{"compound": "Ba3CaRh2O9", "space_group": "P-3m1", "system": "F-on-O substitution (FO) (next to 1 Rh), 1-in-18 replacement", "method": "DFT-r2SCAN", "cell length a [Å]": 5.816, "c lattice constant [Å]": 7.164, "average distance from the dopant site to its nearest neighbor [Å]": 2.084, "ΔV_atom/V_atom [%]": 0.417}
{"compound": "Co2Ni2GeSi3", "space_group": "Pm", "system": "Ir substituting for Co (10-fold site), 1 in 8", "method": "DFT-PBEsol", "cell length a [Å]": 5.242, "b-axis lattice constant [Å]": 3.177, "c lattice constant [Å]": 5.812, "average bond length at the dopant site (10 nearest neighbors) [Å]": 2.539, "ΔV_atom/V_atom [%]": 1.556}
{"compound": "ZrNiSi", "space_group": "Imm2", "method": "DFT-r2SCAN", "cell length a [Å]": 3.932, "b-axis lattice constant [Å]": 6.651, "c lattice constant [Å]": 6.873}
{"compound": "δ-TaNO", "method": "DFT-r2SCAN", "cell length a [Å]": 3.908, "c lattice constant [Å]": 10.28}
{"compound": "Ba2SrRuO6", "space_group": "I4/m", "system": "P-on-O substitution (PO) (6-fold site), 1-in-24 replacement", "method": "DFT-r2SCAN", "remark": "not the ground state", "cell length a [Å]": 5.992, "c lattice constant [Å]": 8.929, "average distance from the dopant site to its nearest neighbor [Å]": 2.227, "ΔV_atom/V_atom [%]": 3.301}
{"compound": "Mg6ZnIn2", "space_group": "P-62m", "method": "DFT-r2SCAN", "cell length a [Å]": 8.099, "c lattice constant [Å]": 3.397, "mass per unit volume [g cm⁻³]": 3.794, "⟨dNN⟩ [Å]": 2.881, "minimum distance between any two atoms [Å]": 2.757}
{"compound": "VRuNiGa", "space_group": "I-4m2", "method": "DFT-r2SCAN", "cell length a [Å]": 3.832, "c lattice constant [Å]": 6.900}
{"compound": "CsNdS2", "space_group": "R-3m", "measured": "a = 4.19, c = 23.926 Å", "method": "DFT-PBEsol", "cell length a [Å]": 4.163, "c lattice constant [Å]": 23.73, "mass per unit volume [g cm⁻³]": 4.772, "⟨dNN⟩ [Å]": 2.975, "minimum distance between any two atoms [Å]": 2.811}
{"compound": "Sr4HgSn2", "space_group": "R-3m", "system": "Bi substituting for Sn, 1 in 8", "method": "DFT-r2SCAN", "cell length a [Å]": 5.676, "c lattice constant [Å]": 27.82, "average bond length at the dopant site (8 nearest neighbors) [Å]": 3.522, "ΔV_atom/V_atom [%]": -0.158}
{"compound": "iron monoaluminide", "space_group": "Pm-3m", "system": "Mo-on-Fe substitution (MoFe), 1-in-16 replacement", "method": "DFT-PBEsol", "cell length a [Å]": 2.877, "average bond length at the dopant site (8 nearest neighbors) [Å]": 2.586, "ΔV_atom/V_atom [%]": 2.175}
{"compound": "Fe6Co3PtNi2", "space_group": "P4/mmm", "system": "Zn-on-Fe substitution (ZnFe) (site 2 of 3), with 16.7% zinc", "method": "DFT-PBEsol", "cell length a [Å]": 2.854, "c lattice constant [Å]": 16.95, "average bond length at the dopant site (12 nearest neighbors) [Å]": 2.655, "ΔV_atom/V_atom [%]": 1.126}
{"compound": "La4Zn3Ga", "space_group": "R-3m", "method": "DFT-r2SCAN", "cell length a [Å]": 5.312, "c lattice constant [Å]": 26.06, "mass per unit volume [g cm⁻³]": 6.425, "⟨dNN⟩ [Å]": 3.235, "minimum distance between any two atoms [Å]": 3.216}
{"compound": "La2CuGa4Al3", "space_group": "C222", "method": "DFT-r2SCAN", "cell length a [Å]": 6.127, "b-axis lattice constant [Å]": 6.136, "c lattice constant [Å]": 10.59}
{"compound": "LaYSbTe", "space_group": "R3m", "system": "Pb-on-Sb substitution (PbSb), 1-in-7 replacement", "method": "DFT-r2SCAN", "cell length a [Å]": 4.500, "c lattice constant [Å]": 22.11, "average bond length at the dopant site (6 nearest neighbors) [Å]": 3.140, "ΔV_atom/V_atom [%]": 0.431}
{"compound": "La5Ag2Sn", "space_group": "I4/mcm", "method": "DFT-r2SCAN", "cell length a [Å]": 8.566, "c lattice constant [Å]": 13.66}
{"compound": "CaPt3Ga2", "space_group": "P6/mmm", "method": "DFT-r2SCAN", "cell length a [Å]": 5.587, "c lattice constant [Å]": 3.946, "mass per unit volume [g cm⁻³]": 11.91, "⟨dNN⟩ [Å]": 2.661, "average distance d_avg from Ca to the 18 nearest atoms [Å]": 3.355}